DFT results

Ba2SH2 in P-3m1, #164 by AM05 → mean atomic volume 25.4 Å³ per atom
K3SeO4H in P-43m, #215 by r2SCAN+D4 → mean atomic volume 19.1 Å³ per atom
Ga5P4Sb in R3m, #160 by r2SCAN+SOC → mean atomic volume 21.8 Å³ per atom
HfPb2Se4 in I4/mmm, #139 by PBEsol → mean atomic volume 28.1 Å³ per atom
Ni3CoSi8 in Pm-3m, #221, [110] axis strained uniaxially by -2.25% by MACE-MPA-0 (machine-learned potential) → mean atomic volume 13.2 Å³ per atom
W2P3 in P6_3/mmc, #194 by r2SCAN+D3(BJ) → mean atomic volume 15.9 Å³ per atom
Cs2Rb2AuBr3 in Cmmm by r2SCAN+D4 → mean atomic volume 44.8 Å³ per atom
FeGa2Zr6N3 in C2/m, #12 by HSE06 → mean atomic volume 15.9 Å³ per atom
BaSrIn4O8 in P-31m by r²SCAN → mean atomic volume 17.6 Å³ per atom
W2GeC in P6_3/mmc, #194 by r²SCAN → mean atomic volume 13.3 Å³ per atom
In4AuCu in P4/mmm, #123 by PET-OMat-S (machine-learned potential) → mean atomic volume 23.2 Å³ per atom
Al6AgCuW4 in C2/m, #12 by SOGGA → mean atomic volume 14.7 Å³ per atom
WMo3N4 in P-6m2, #187 by HSE06 → mean atomic volume 9.9 Å³ per atom
MoSi2-type PdTi2 by HSE06 → mean atomic volume 15.9 Å³ per atom [experiment: volume 16.00 Å³/atom (diffraction)]
TaVPd2Si4 in P4/mmm by LAK → mean atomic volume 14.2 Å³ per atom
Rb3SO4F in P-43m, #215 by r²SCAN → mean atomic volume 19.8 Å³ per atom
MgPb4TeSe4 in I4/m, #87 by PBEsol → mean atomic volume 27.9 Å³ per atom
SnGe4C in I-4m2 by WC → mean atomic volume 20.5 Å³ per atom
Ga4AlP5 in I-4m2 by r²SCAN → mean atomic volume 20.3 Å³ per atom
Al5AgY3 in P-62m, #189 by LDA → mean atomic volume 19.9 Å³ per atom
Sn4NiPd2 in R-3m, #166 by PBEsol → mean atomic volume 19.9 Å³ per atom
CuSr2O2F2 in I4/mmm, #139 by HSE06 → mean atomic volume 14.2 Å³ per atom
ZnCo4Ti3 in R-3m, #166 by r2SCAN+rVV10 → mean atomic volume 12.6 Å³ per atom
HgZnSe2 in Cm, #8 by optB86b-vdW → mean atomic volume 26.2 Å³ per atom